Computed values

## hexagonal MnNiGe (P63/mmc)
r²SCAN+rVV10 results
total magnetic moment per atom: 0.00 μB per atom

## cubic TiS2 (Fd-3m)
DFT-HSE06 results
V/N: 19.6 Å^3/atom
lab value: TiS2 (C2/m): volume 39.12 Å³/atom (diffraction)

## K2ReF6 (Fm-3m)
DFT-r2SCAN results
total magnetic moment per atom: 0.00 μB per atom

## ReIrSi3 (Pcca), NSP calculation
DFT-r2SCAN results
V/N: 14.4 Å^3/atom

## ScAlB (P-3m1)
DFT-r2SCAN results
total magnetic moment per atom: 0.11 μB per atom

## Th2Co15Al2 (R-3m)
DFT-r2SCAN results
largest atomic magnetic moment: 1.79 Bohr magnetons
saturation magnetization: 1.04 T
abs(P(EF)): 45 %
energy by which FM order is favored over the best competing order: 145 meV per magnetic atom

## Cs2PdBr6 (I4/mmm)
DFT-HSE06 results
calculated direct gap Eg^dir: 1.29 eV

## CsMoF4 (P-62m)
DFT-r2SCAN results
calculated direct gap Eg^dir: 2.66 eV

## LaCuSeS (P21/c)
DFT-r2SCAN results
formation energy: -1.64 eV atom⁻¹

## LiAsTe2 (Cc)
DFT-r2SCAN results
total magnetic moment per atom: 0.00 μB per atom

## Ca3AgRuO6 (R-3c)
DFT-r2SCAN results
r2SCAN saturation magnetization μ_0M_s: 0.00 T

## LiHoF4 (I41/a)
r²SCAN+rVV10 results
G: 35 GPa
modulus of elasticity in tension: 93 GPa

## Li2EuTa2O7 (I4/mmm)
DFT-r2SCAN results
total magnetic moment per atom: 0.00 μB per atom

## Cs2LiP (P63/mmc)
r²SCAN+rVV10 results
formation energy: -0.42 eV atom⁻¹

## CsLiPbO3 (P21/m)
r²SCAN+rVV10 results
calculated band gap: 1.84 eV

## ScVRe (Imma)
DFT-PBE results
total magnetic moment per atom: 0.00 μB per atom

## Li2Cu2IrO6 (C2/m)
DFT-r2SCAN results
density: 6.31 g/cm³
energy above the lowest-energy combination of other phases: 58 meV per atom
crystal binding energy relative to isolated atoms: 4.32 eV atom⁻¹

## Th3CoNi2In3 (P-62m), no spin
DFT-r2SCAN results
density: 10.51 g/cm³
crystal binding energy relative to isolated atoms: 4.77 eV atom⁻¹
DOS at EF: 0.75 per eV per atom

## PrFeRu3Si4 (I4/mmm)
DFT-r2SCAN results
incompressibility: 166 GPa

## NiO2 (Cmce)
DFT-HSE06 results
calculated band gap: 2.46 eV

## MgSe (P42/mnm)
r²SCANh results
calculated direct gap Eg^dir: 3.84 eV
density: 3.14 g/cm³
energy above the lowest-energy combination of other phases: 30 meV per atom
lab value: MgSe (cubic): density 4.2 g/cm³; MgSe (zinc blende, F-43m): band gap 4.05 eV (300 K)

## Ac3Pt4Ge4 (C2/m)
DFT-r2SCAN results
total magnetic moment per atom: 0.00 μB per atom

## Cr2F5 (Imma)
r²SCAN+U results
density: 3.04 g/cm³
energy above the lowest-energy combination of other phases: 47 meV per atom

## Na2Y2CdTe5 (P3m1)
DFT-HSE06 results
calculated direct gap Eg^dir: 2.48 eV